At the EAM (force field) level, Au8Ni in I4/mmm, tetragonal (uniaxially strained by +2% along [100]) shows a volume of 16.4 Å^3/atom. According to SevenNet-l3i5 (machine-learned potential), Eu in P63/mmc, hexagonal has a Voigt–Reuss–Hill shear modulus of 6.30 GPa, a Hill Young's modulus E_H of 16.66 GPa, an elastic tensor component C11 of 24.58 GPa, an elastic tensor component C12 of 13.84 GPa, an elastic tensor component C13 of 9.46 GPa and an elastic tensor component C33 of 25.15 GPa. Experiment gives Eu (Im-3m) a shear modulus of 7.9 GPa. Experiment gives Eu (bcc, Im-3m) a Young's modulus of 18.2 GPa. According to DFT (LDA), cubic perovskite CsF3Mg (initial space group: Pm-3m) has a ΔE_f of -3.48 eV per atom. According to DD-r2SCANH, C6H6N4O2 in P-1, triclinic (P = 6 GPa) has a calculated VBM–CBM gap of 5.07 eV. According to hybrid DFT (HSE06), CrF6Pb in I4/m, tetragonal has a calculated VBM–CBM gap of 2.69 eV. According to DFT (LDA), Al7P2N3Sb2 in Cm has a density of states within about 0.4 eV of the Fermi energy of 0.131 states/eV per atom. At the DFT (PBEsol) level, cubic Laves phase Fe2Zr ((001) in-plane biaxial strain of -0.5%) shows a density of states within about 0.2 eV of the Fermi energy of 0.909 states/eV per atom, a spin polarisation in the vicinity of the Fermi level of -18.99 %, a largest single-site spin moment (m_max) of 1.695 Bohr magnetons, a strain energy per atom of 0.572 meV/atom and an average in-plane stress (tensile positive) of -1.187 GPa. Experiment gives unstrained Fe2Zr (Fd-3m) an ordered moment of 2.11 μB (single crystal, for Fe, 4.2 K, polarized and unpolarized neutron diffraction). At the DFT (PBEsol) level, Al3Co3Li3Nb2Ta in Cc, monoclinic shows an aggregate shear-wave velocity V_S of 3.550 km/s and a θ_D from elastic constants of 495.2 K.